DFT results

Task: estimate the PBEsol+U, of the electrons alone, at long wavelengths result for LiNb2O5 [Cmcm].
Answer: Δn 0.299 and index of refraction 2.297

Task: estimate the r2SCAN result for Na2Li2B2O5 [Cmcm].
Answer: cell volume per atom 9.9 A^3/atom
In experiments on it, the volume is 10.07 Å³/atom (296 K, diffraction).

Q: What does r2SCAN give for Ga4SnSb2Se [I-4]?
A: The modulus of rigidity is 31 GPa and the Young's modulus is 77 GPa.

Task: estimate the r2SCAN result for Zr3Cu4Si2 [P-62m].
Answer: ⟨ε_2^inter⟩ (λ = 800–2500 nm) 27.5, average 700–1350 nm optical absorption per particle volume for a small spherical nanoparticle in water 4.4 μm² per μm³ and average 400–700 nm optical absorption per particle volume for a small spherical nanoparticle in water 12.7 μm² per μm³

Task: estimate the r2SCAN+rVV10 result for Mg2HgTe3 [Imm2] (temperature: 300).
Answer: max. principal κ_L (300 K, BTE, r2SCAN) 2.10 W/m·K, mean κ_lat at room temperature with no phonon–isotope scattering (r2SCAN phonon BTE) 1.72 W/m·K, τ_4ph⁻¹/τ_tot⁻¹ for heat-carrying modes (r2SCAN-BTE, T = 300 K) 27.1 %, MFP below which phonons contribute 50% of κ_lat at room temperature (r²SCAN, BTE) 76.3 nm, lattice thermal conductivity along the a axis at room temperature from the Boltzmann transport equation with r2SCAN 2.10 W/m·K and κ_ph(300 K) parallel to b from the Peierls–Boltzmann equation at the r²SCAN level 1.42 W/m·K

Task: estimate the r2SCAN result for Nb2Pd8Pt [C2/m].
Answer: calculated band gap 0.00 eV

Q: What does r2SCAN+DMFT at 600 K with a fixed double counting give for DyFe5B2 [Immm] (remark: 4f levels left out)?
A: The DMFT-calculated visible light transmission (VLT) through a 10 nm metal layer is 22 %, the paramagnetic gap from the DMFT optics calculation is 0.0 eV, the DMFT optical spectral weight below 0.5 eV relative to band theory is 70 %, the absorption coefficient at a wavelength of 5000 nm from dynamical mean-field theory is 34.1 per μm, the DMFT-calculated reflectivity R at λ = 5000 nm is 87 % and the flat-surface solar absorptivity calculated by DMFT is 36.6 %.

Task: estimate the r2SCAN result for FeCo [Fd-3m].
Answer: incompressibility 199 GPa
Experimentally, FeCo (Pm-3m) has a bulk modulus of 188 GPa (300 K).